Q: What does r²SCAN give for orthorhombic La3Au2In9 [Immm, #71]?
A: The volume is 25.6 Å³/atom.

Q: What does r²SCAN give for monoclinic La4Ru3 [C2/m, #12]?
A: The volume is 24.7 Å³/atom.

Task: estimate the r2SCAN+rVV10 result for tetragonal Cu2ScSb2O4Se2 [I4/mmm, #139].
Answer: volume 15.0 Å³/atom

Q: What does r²SCAN give for RbPbScF6 [Imma]?
A: The volume is 18.1 Å³/atom.

Task: estimate the r²SCAN result for orthorhombic LiAcPu2N4 [Cmcm, #63].
Answer: volume 14.7 Å³/atom

Task: estimate the r²SCAN result for hexagonal Fe6Ge2B [P-62m, #189].
Answer: volume 11.4 Å³/atom

Q: What does r²SCAN give for monoclinic K2AgP4O12 [Cc, #9]?
A: The volume is 14.4 Å³/atom.

Q: What does r2SCAN+rVV10 give for triclinic C12H32Au2Cl8N2O6 [P-1, #2]?
A: The volume is 10.7 Å³/atom.

Q: What does r²SCAN give for monoclinic Bi2MgTiO6 [P2_1/c, #14]?
A: The volume is 12.1 Å³/atom.

Q: What does r2SCAN+U give for monoclinic AuCr3O8 [C2/m, #12]?
A: The volume is 15.3 Å³/atom.

Task: estimate the r2SCAN+rVV10 result for monoclinic Rb3LiTh2Te6 [C2/m, #12].
Answer: volume 38.4 Å³/atom

Q: What does r2SCAN+U give for monoclinic Ba2PbNpO6 [C2/m, #12]?
A: The volume is 17.4 Å³/atom.

Task: estimate the r²SCAN result for tetragonal HfRh2Pt [P4/mmm, #123].
Answer: volume 15.3 Å³/atom

Task: estimate the r²SCAN result for argyrodite Ag7PS6.
Answer: volume 20.3 Å³/atom

Task: estimate the r2SCAN+U result for Ra3MnTa2O9 [P-3m1].
Answer: volume 14.6 Å³/atom

Q: What does r²SCAN give for monoclinic Ti4Ta2Si3C3 [C2/c, #15]?
A: The volume is 13.1 Å³/atom.

Task: estimate the r²SCAN result for monoclinic Sc5Ni2 [C2/c, #15].
Answer: volume 20.1 Å³/atom

Q: What does r²SCAN give for orthorhombic TiNbNi [Fddd, #70]?
A: The volume is 15.1 Å³/atom.

Q: What does r²SCAN give for MgPd4Zn2Ga [P4/mmm]?
A: The volume is 14.4 Å³/atom.

Task: estimate the r²SCAN result for orthorhombic Mg5Rh3 [Cmmm, #65].
Answer: volume 15.8 Å³/atom

Q: What does r²SCAN give for cubic Sr3Rh4Ge4 [I-43m, #217]?
A: The volume is 20.8 Å³/atom.

Q: What does r2SCAN+rVV10 give for Y3AuTe2 [Fddd]?
A: The volume is 28.2 Å³/atom.

Task: estimate the r²SCAN result for cubic Ba2B12H12 [Fm-3, #202].
Answer: volume 11.0 Å³/atom

Task: estimate the r²SCAN result for SrB2S4 [Cccm].
Answer: volume 19.6 Å³/atom
As measured, SrB2S4 (R-3) has a volume of 21.93 Å³/atom (diffraction).

Q: What does r2SCAN+U give for tetragonal CuMg6ZnO8 [P4/mmm, #123]?
A: The volume is 9.4 Å³/atom.

Task: estimate the r2SCAN+rVV10 result for NaSbTeSe [R3m].
Answer: volume 28.2 Å³/atom

Q: What does r²SCAN give for V14MoAu [P4/mmm]?
A: The volume is 13.7 Å³/atom.

Task: estimate the r2SCAN+rVV10 result for monoclinic C13H13N [P2_1, #4].
Answer: volume 8.4 Å³/atom

Task: estimate the r²SCAN result for rhombohedral MgZn3(CO3)4 [R-3, #148].
Answer: volume 9.3 Å³/atom

Q: What does r²SCAN give for orthorhombic AgAu4Ga [Imma, #74]?
A: The volume is 17.6 Å³/atom.

Q: What does r²SCAN give for monoclinic La2AgF8 [C2/m, #12]?
A: The volume is 16.6 Å³/atom.

Q: What does r2SCAN+rVV10 give for LiTl2LaBr6 [P21/c]?
A: The volume is 32.0 Å³/atom.